Calculated properties

Co₈Rh(1 0 0) surface [I4/mmm, No. 139], d_slab = 3.7 Å
functional: HSE06 hybrid DFT
calculated E_g: 0.00 eV

GdFeO3-type BiMnO₃(1 0 0) surface, d_slab = 5.6 Å
functional: PBEsol+DMFT
calculated E_g: 1.57 eV
experiment: bulk BiMnO3 (monoclinic distorted perovskite, C2/c): band gap 0.9 eV (powder, soft X-ray emission and absorption)

Al₃Ti₂(1 0 0) surface [I4/mmm, No. 139], d_slab = 4.2 Å
functional: r2SCAN meta-GGA
calculated E_g: 0.00 eV

CdHg₂Se₄Sn(1 1 0) surface [Pmn2₁, No. 31], d_slab = 11.4 Å
functional: N12
calculated E_g: 1.14 eV

Au₄Pd₂Ti [C2/m, No. 12]
functional: HSE06 hybrid DFT
calculated E_g: 0.00 eV

CoHf₂Zr [Cmc2₁, No. 36]
functional: OFR2
calculated E_g: 0.00 eV

FrScSe₂(11-20) surface [P6₃/mmc, No. 194], d_slab = 10.0 Å
functional: N12-SX
calculated E_g: 2.37 eV

MoSe₄Ta [Cm, No. 8], 2D sheet, 1L nanosheet
functional: HSE12s+SOC
calculated E_g: 0.38 eV

SbTh, slab cut parallel to the (110) plane, thickness of about 11 Å, with substitution of the outermost Th by Ce
functional: r2SCAN meta-GGA
calculated E_g: 0.00 eV

Nb₂Ru₆TaTi₃(10-10) surface [P-3m1, No. 164], d_slab = 3.8 Å
functional: HSE06 hybrid DFT
calculated E_g: 0.00 eV

CoFeSi, slab cut parallel to the (010) plane, ca. 7 Å thick
functional: DFT (PBEsol)
calculated E_g: 0.00 eV

CSn [C2/m, No. 12]
functional: DFT (PBEsol)
calculated E_g: 0.00 eV

In₂Te(1 0 0) surface [Cmcm, No. 63], d_slab = 6.5 Å
functional: HSE06 hybrid DFT
calculated E_g: 0.00 eV

ordered YGa₁.₅Al₁.₅(0001) surface [R-3m, No. 166], d_slab = 9.3 Å
functional: HSE06 hybrid DFT
calculated E_g: 0.00 eV

HfTiN [P3m1], (11-20) surface, 6.2 Å film
functional: r2SCAN meta-GGA
calculated E_g: 0.00 eV

YScSb [P4/nmm], (100) surface, 8.6 Å film
functional: HSE03
calculated E_g: 0.00 eV

Cu₂MgZn₄(1 0 1) surface [I4/mmm, No. 139], d_slab = 7.7 Å
functional: HSE12s
calculated E_g: 0.00 eV

Ba₂C₂Cl [C2/c, No. 15]
functional: HSE06 hybrid DFT
calculated E_g: 0.00 eV

CdS(11-20) surface [R3m, No. 160], d_slab = 6.2 Å
functional: DFT (PBEsol)
calculated E_g: 1.94 eV
experiment: bulk CdS (wurtzite, zincblende): band gap 2.42 eV (300 K, direct)

Ni₂V₃(1 0 1) surface [I4/mmm, No. 139], d_slab = 9.9 Å
functional: DFT (PBEsol)
calculated E_g: 0.00 eV

ordered In₀.₂Ga₀.₂Al₀.₆P [Imm2, No. 44]
functional: HSE06 hybrid DFT
calculated E_g: 2.23 eV

Ge₆Ni₆Y(10-11) surface [P6/mmm, No. 191], d_slab = 7.7 Å
functional: r2SCAN meta-GGA
calculated E_g: 0.00 eV

Ni₂TaTe₂ [Pnma, No. 62]
functional: HSE12s
calculated E_g: 0.00 eV

ordered In₀.₅Al₀.₅P₀.₅Sb₀.₅(0 1 0) surface [Cc, No. 9], d_slab = 4.2 Å
functional: GW (G0W0 from r2SCAN)
calculated E_g: 3.10 eV